At the DFT (PBE) level, Mg5ZnO6 (C2/m) (-1.5% biaxial strain in the (010) plane) shows a mean atomic volume of 9.5 Å³/atom.
According to DFT (PBEsol), Pb2FeNbO6 (P4/mmm) has a mean atomic volume of 12.4 Å³/atom.
According to revPBE, RbLiTaNbO6 (R3m) has a mean atomic volume of 13.8 Å³/atom.
According to PBE+D3(BJ), ScB3N4 (Imm2) has a mean atomic volume of 10.4 Å³/atom.
According to DFT (r2SCAN), ZrTaNbN3 (Imm2) (+2.4% biaxial strain in the (001) plane) has a mean atomic volume of 11.4 Å³/atom.
According to DFT (PBEsol), TiSiO4 (P2) has a mean atomic volume of 15.9 Å³/atom.
At the DFT (LDA) level, SrTaNb2O6 (Amm2) (-1% biaxial strain in the (100) plane) shows a mean atomic volume of 12.1 Å³/atom.
According to DFT (LDA), IrHf2NbO8 (Cmm2) (-1.2% uniaxial strain along [100]) has a mean atomic volume of 11.5 Å³/atom.
According to MACE-MPA-0 (machine-learned potential), rutile NiF2 has a mean atomic volume of 11.3 Å³/atom. In the lab, NiF2 (P42/mnm) shows a volume of 11.11 Å³/atom (diffraction).
According to DFT (r2SCAN), Pb2GeSi5 (Cm) (-2% uniaxial strain along [010]) has a mean atomic volume of 24.4 Å³/atom.
According to AM05, NiAs-type ScTe (P63/mmc) has a mean atomic volume of 24.6 Å³/atom.
According to PET-OMat-S (machine-learned potential), Fe3Co2Ni (P4/mmm) (+1.5% biaxial strain in the (001) plane) has a mean atomic volume of 11.5 Å³/atom.
At the PET-OMat-S+D3(BJ) (machine-learned potential) level, Ba2ZrPbO6 (P4/mmm) (-2% uniaxial strain along [110]) shows a mean atomic volume of 15.3 Å³/atom.
At the PW91 level, In5PSb4 (R3m) shows a mean atomic volume of 34.8 Å³/atom.
According to DFT (PBE), chalcopyrite CuGaS2 has a mean atomic volume of 19.2 Å³/atom. When it is measured, the volume is 18.75 Å³/atom (diffraction).
At the DFT (r2SCAN) level, CsCl-type PdIn (at 9 GPa) shows a mean atomic volume of 16.5 Å³/atom.